r²SCAN run on orthorhombic ordered CdSe₀.₇₅S₀.₂₅ [Pmn2₁] finished: refractive indices for light polarised (along a) = 2.467, refractive indices for light polarised (along b) = 2.465, refractive indices for light polarised (along c) = 2.486 [expt.: CdSe0.75S0.25 (alloy, P63mc): refractive index = 2.38 (film, transmission)]
r²SCAN run on CaSiN2 [I-42d] finished: refractive indices for light polarised (across c) = 2.165, refractive indices for light polarised (along c) = 2.134
r2SCAN and r2SCAN+rVV10 run on tetragonal DyAgTe₂ [P4̄2₁m] finished: refractive indices for light polarised (across c) = 3.196, refractive indices for light polarised (along c) = 3.062
r²SCAN run on tetragonal SmMg₂H₇ [P4₁2₁2] finished: refractive indices for light polarised (across c) = 2.390, refractive indices for light polarised (along c) = 2.424